Calculated properties

In5GaP4Sb2 (C222), +1% uniaxial strain along [010], other dimensions held
functional: SG4
remark: without LO-TO splitting
highest Γ-point phonon frequency: 319 cm-1

Pt1 S10 Sn2 Zr2 (P-3m1)
functional: rVV10
minimum optical phonon frequency ω_min at the Γ point (imaginary modes negative): 15.66 cm-1

Hf3MoC4 (Pm-3m)
functional: GGA-PBEsol
DOS near EF (about ±0.2 eV): 0.347 states/eV per atom
VRH shear modulus G: 196.0 GPa
isotropic Young's modulus in the Voigt–Reuss–Hill (VRH) scheme: 475.5 GPa
elastic stiffness coefficient c11: 586.4 GPa
elastic stiffness coefficient c12: 120.9 GPa
elastic stiffness coefficient c44: 174.7 GPa

Ge2 Mg1 S2 Se1 (Immm)
functional: GGA-PBEsol
minimum optical phonon frequency ω_min at the Γ point (imaginary modes negative): -91.69 cm-1

Ag2 Na1 Rb1 Se2 (P-3m1)
functional: WC
formation energy from the elements: -0.7 eV atom⁻¹

Ga5P3As2 (Cm)
functional: MACE-MPA-0 (machine-learned potential)
Debye temperature from elastic constants: 360.4 K

LaYV2O8 (I-4m2), at 6 GPa
functional: GGA-PBEsol
static εr: 11

Fe1 Pd5 (P-62m)
functional: HSE
magnetic moment per atom: 0.8 Bohr magnetons per atom

Al2 Ir3 Ta1 (P4/mmm)
functional: optPBE-vdW
minimum optical phonon frequency ω_min at the Γ point (imaginary modes negative): 84.11 cm-1

defect stannite zinc indium selenide
functional: N12
atomic volume: 27 A^3/atom
experiment: ZnIn2Se4 (I-4): volume = 26.60 Å³/atom (diffraction)

Ca2 Cu1 (I4/mmm)
functional: SCAN
remark: doubtful
DOS near EF (about ±0.2 eV): 0.856 states/eV per atom

Al3 As1 Sb2 (Imm2), at 6 gigapascals
functional: LAK
theoretical lowest direct band-gap energy E_dir: 1.524 eV

Ba1 Cu1 Fe1 O5 Y1 (P4mm), [001] axis strained uniaxially by -1%
functional: GGA-PBEsol
remark: not the ground state
magnetic moment per atom: 0.5 Bohr magnetons per atom

Zn2Ga (P-3m1)
functional: rSCAN
remark: doubtful: the k-mesh, or the interpolation on it, may be too coarse
DOS near EF (about ±0.2 eV): 0.243 states/eV per atom

Ta1 W5 (Cmmm), [001] axis strained uniaxially by -1.2%
functional: HSE
remark: without LO-TO splitting
highest Γ-point phonon frequency: 231 cm-1

C1 N1 V1 Zr1 (P4/nmm), with the lattice vectors of VTiCN
functional: GGA-PBEsol
theoretical energy gap: 0.0 eV